Within DFT-LDA, Ca2SnSb [Amm2] (+1.6% biaxial strain in the (010) plane) is found to have an average volume per atom of 28.6 Å3/atom.

Within MACE-MPA-0 (machine-learned potential), ZrTi3Si3Ge [Pm] (+1.2% biaxial strain in the (001) plane) is found to have an average volume per atom of 16.0 Å3/atom.

Within DFT (PBEsol), Au₃Ag₂Cu₂Al₂ [P3m1, No. 156] (pressure: 3 GPa) is found to have an average volume per atom of 14.9 Å3/atom.

CoMg [P6̄m2, No. 187] was studied in MACE-MPA-0 (machine-learned potential), where its average volume per atom equals 14.4 Å3/atom. As measured, CoMg (Fd-3m) has a volume of 15.57 Å³/atom (diffraction).

Within r2SCAN+D4, ordered AlSe₀.₅S₀.₅ [P6̄m2, No. 187] (under biaxial strain of -0.8% in the (0001) plane) is found to have an average volume per atom of 23.1 Å3/atom.

Within EAM (force field), Pt₃Pd₅ [Cmm2, No. 35] (under biaxial strain of +2% in the (001) plane) is found to have an average volume per atom of 14.9 Å3/atom.

Y₃Sc₂AlN₆ [Cm, No. 8] (under biaxial strain of -0.8% in the (100) plane) was studied in MACE-MPA-0 (machine-learned potential), where its average volume per atom equals 12.7 Å3/atom.

Within r2SCAN meta-GGA, RhNiCuAl₃ [Cmcm, No. 63] is found to have an average volume per atom of 12.9 Å3/atom.

NiPS₃ [C2/m, No. 12] (uniaxial strain ∥ [010]: +3.6%) was studied in PBE+D3(BJ) (remark: not the ground state), where its average volume per atom equals 18.0 Å3/atom.

Within PET-OMAD-S (machine-learned potential), NbTiSi₂ [Cmmm, No. 65] is found to have an average volume per atom of 15.0 Å3/atom.

Within DFT (PBEsol), NbHf3O8 [C222] (+0.8% uniaxial strain along [100]) is found to have an average volume per atom of 13.6 Å3/atom.

Na2TaNbO6 [R-3] was studied in DFT (PBEsol), where its average volume per atom equals 11.9 Å3/atom.

HfSi₆C₇ [R3m, No. 160] was studied in GFN1-xTB (tight binding), where its average volume per atom equals 12.0 Å3/atom.

Within DFT (PBEsol), β′-AgZn is found to have an average volume per atom of 15.1 Å3/atom. Measurements on AgZn (Pm-3m) find a volume of 15.72 Å³/atom (diffraction).

ε-TaN [P6̄2m, No. 189] was studied in PW91, where its average volume per atom equals 11.5 Å3/atom. In the lab, it shows a volume of 11.34 Å³/atom (diffraction).

ZrSi3O8 [P-4m2] was studied in r2SCAN meta-GGA, where its average volume per atom equals 19.8 Å3/atom.

Mn3Co3Sn2 [P4mm] was studied in DFT (PBEsol) (remark: not the ground state), where its average volume per atom equals 13.1 Å3/atom.

Within PBE+D3(BJ), demicheleite-(Br) (BiSBr) [Pnma, No. 62] (uniaxial strain ∥ [001]: -1.2%) is found to have an average volume per atom of 26.6 Å3/atom. In the lab, unstrained BiSBr (Pnma) shows a volume of 26.00 Å³/atom (diffraction).

Within DFT (PBE), ordered Pt₂Si₀.₅Ge₂.₅ [Imm2, No. 44] is found to have an average volume per atom of 22.5 Å3/atom.

HfZr₂TiO₈ [C222, No. 21] was studied in PET-OMat-S (machine-learned potential), where its average volume per atom equals 13.8 Å3/atom.

Within vdW-DF-C09, AuAlTeSe [Pmm2] (at 8 GPa) is found to have an average volume per atom of 21.1 Å3/atom.

NbRu₃Al₂ [Cmmm, No. 65] was studied in DFT (PBEsol), where its average volume per atom equals 14.0 Å3/atom.

Within DFT (PBE), InAl₃PAs₃ [R3m, No. 160] is found to have an average volume per atom of 24.2 Å3/atom.

Within PBE+D3(BJ), GaSb3SeTe5 [Pm] is found to have an average volume per atom of 29.2 Å3/atom.